First-principles data

At the rVV10 level, Bi2Te3 (R3m) (remark: without LO-TO splitting) shows a top optical phonon of 135 cm⁻¹. As measured, Bi2Te3 (rhombohedral tetradymite-type, R-3m) has a highest zone-centre phonon of 138.7 cm⁻¹ (single crystal, 15 K, polarized Raman).

At the HSE06 level, Na<sub>2</sub>SnCd<sub>2</sub>Te<sub>4</sub> (#12) shows a calculated band gap of 1.22 eV.

At the PBEsol level, BAl<sub>2</sub>PAs<sub>2</sub> (#119) shows a bulk modulus of 92 GPa.

According to r2SCAN, CsKPdO<sub>2</sub> (#12) has an energy of formation of -1.10 eV per atom.

At the r²SCAN+D3(BJ) level, BiAs<sub>2</sub>PS<sub>6</sub> (#6) shows a highest zone-centre vibration of the computed cell of 498.1 cm⁻¹.

At the optPBE-vdW level, ordered IrIn<sub>0.5</sub>Ga<sub>0.5</sub> (#123) shows an energy of formation of -0.20 eV per atom.

At the HSE06+D3(BJ) level, GaTeI (#2) shows a highest zone-centre vibration of the computed cell of 266.9 cm⁻¹.

At the vdW-DF-cx level, AlB4N3P2 (R3m) (remark: doubtful: it includes the strain energy of another functional's geometry) shows an energy of formation of -0.71 eV per atom.

At the HSEsol level, wurtzite BeS (at p = 1.5 GPa) shows a lowest optical phonon at the zone centre (negative if imaginary) of 162.6 cm⁻¹.

According to PET-MAD-S 1.6 (machine-learned potential), Mg3NP (Pm-3m) has an energy of formation of -0.87 eV per atom.

At the PBEsol level, ordered In<sub>0.875</sub>Al<sub>0.125</sub>P (#160) (remark: doubtful) shows a static permittivity of 13.7.

According to N12, InRhF<sub>6</sub> (#148) has a mean electronic relative permittivity of 3.050 and a long-wavelength refractive index (mean over directions) of 1.746.

According to r²SCAN+D3(BJ), B<sub>2</sub>NP (#115) has a calculated band gap of 1.45 eV.

According to MACE-MPA-0 (machine-learned potential), PdAl<sub>2</sub> (#189) has an energy of formation of -0.62 eV per atom.

According to PBEsol, Rb<sub>2</sub>HfBr<sub>6</sub> (#225) (remark: doubtful) has a hole mass (harmonic mean over directions) of 1.114 m_e.

According to HSE06, CaPdGa<sub>2</sub>Si (#107) has an energy of formation of -0.66 eV per atom.

At the PBEsol level, ordered ZrTe<sub>0.5</sub>Se<sub>0.5</sub> (#74) (remark: doubtful: it relaxed to a cell whose proportions differ from the given one's by over 8%) shows a volume of 22.5 Å³ per atom.

At the MS-PBEl level, CsNbO<sub>3</sub> (#160) shows an energy of formation of -2.29 eV per atom.

According to r2SCAN, MnIn (#191) (-1% [11-20] uniaxial strain) has a lattice constant a of 5.604 Å, a lattice constant c of 4.704 Å, a density of 6.652 g/cm³, a mean distance to the nearest neighbour of 2.801 Å, a shortest distance from In to its first shell of neighbours of 2.775 Å and a longest distance from In to its first shell of neighbours of 3.227 Å.

At the AM05 level, Bi2ZrO5 (Cmc21) (remark: doubtful) shows a hole mass (harmonic mean over directions) of 1.611 m_e.

According to r2SCAN, ordered Sc<sub>0.5</sub>Ga<sub>0.5</sub>N (#166) (+2.4% [11-20] uniaxial strain) has a volume of 10.6 Å³ per atom.

According to PBEsol+DMFT, PdCoO<sub>2</sub> delafossite (strained +1.2% in shear between [11-20] and [1-100]) has a calculated band gap of 0.00 eV. Measurements on unstrained PdCoO2 (R-3m) find a band gap of 0 eV (a metal, no gap).

According to PET-OMat-S (machine-learned potential), TiAgZnGa (#47) has a bulk modulus of 100 GPa.

According to mBEEF, Co<sub>2</sub>NiAl (#123) (-2% [110] uniaxial strain) has a net moment of 0.75 μB per atom.

According to optB88-vdW, Mg<sub>3</sub>Y<sub>2</sub>Mn (#123) has a net moment of 0.52 μB per atom.

At the r²SCAN+D3(BJ) level, SnPtS<sub>2</sub>Se<sub>2</sub> (#12) (+0.8% [001] uniaxial strain) shows a volume of 23.3 Å³ per atom.

According to HSE06, SnO<sub>2</sub> (#61) ((001)-plane biaxial strain: +0.5%) has a lattice constant a of 5.096 Å, a lattice constant b of 10.04 Å, a lattice constant c of 5.121 Å, a density of 7.644 g/cm³, a mean distance to the nearest neighbour of 2.066 Å and a shortest distance from O to its first shell of neighbours of 2.041 Å. Experiment gives unstrained SnO2 (P42/mnm) a density of 7 g/cm³ (288 to 298 K).

According to HSE06, NiSi (#59) has a calculated band gap of 0.00 eV. When NiSi (Pnma) is measured, the band gap is 0 eV (a metal, no gap).

According to MACE-MPA-0 (machine-learned potential), LaNiZnGa<sub>2</sub> (#119) has an energy of formation of -0.51 eV per atom.

At the LDA level, MgNbGa<sub>2</sub> (#123) shows a bulk modulus of 118 GPa.

According to LDA, Ni<sub>4</sub>PdPt<sub>3</sub> (#139) has a density of states within about 0.2 eV of the Fermi level of 1.828 states/eV per atom, a spin polarisation near the Fermi level of -37.25 % and a largest spin moment on one atom of 0.588 μB.

At the GW (G₀W₀@r²SCAN) level, Ca<sub>2</sub>TaNO<sub>3</sub> (#63) shows a calculated smallest direct gap of 2.159 eV.